EuZrSe3 (Pnma): calculated and measured properties

Volume: calculated: r2SCAN meta-GGA 25.34 Å³/atom; PBE+U 26.06 Å³/atom | experiment: 24.99 Å³/atom (diffraction)